| Crystal | Symmetry | experiment | Theory | Mean atomic volume [Å³ per atom] |
|---|---|---|---|---|
| CaGeN2 | No. 19 | - | DFT (r2SCAN) | 13.0 |
| Zr2Te4O11Cl2 | No. 2 | volume 16.95 Å³/atom (100 K, diffraction) | r2SCAN+rVV10 | 16.8 |
| NH4In2I3 | No. 111 | - | rev-vdW-DF2 | 22.5 |
| hexagonal PtPb | - | volume 21.49 Å³/atom (diffraction) | r2SCAN+rVV10 | 21.9 |